At the r²SCAN level, Ti5S4 in I4/m shows a volume of 16 Å³ per atom.
According to r²SCAN, Pd3In in Pm-3m has a volume of 16 Å³ per atom.
At the HSE06 level, CaScZn4 in Pmmm shows a volume of 19 Å³ per atom.
According to MACE-MPA-0 (machine-learned potential), YZnSn2 in P4/nmm (+0.5% biaxial strain in the (001) plane) has a volume of 24 Å³ per atom.
Experiment gives unstrained Zr3GeO8 (I-42m) a volume of 10.91 Å³/atom (diffraction). According to PET-MAD-S 1.6 (machine-learned potential), Zr₃GeO₈ in I4̄2m (under biaxial strain of -1% in the (110) plane) has a volume of 11 Å³ per atom.
At the r²SCAN level, CdZn₄Se₂Te₃ in R3m (+2% uniaxial strain parallel to [11̄00]) shows a volume of 28 Å³ per atom.
At the r²SCAN level, BaCa₂S₃ in P3̄m1 shows a volume of 26 Å³ per atom.
According to PET-MAD-S 1.6+D3(BJ) (machine-learned potential), CaBiS₂Br in C2/m has a volume of 27 Å³ per atom.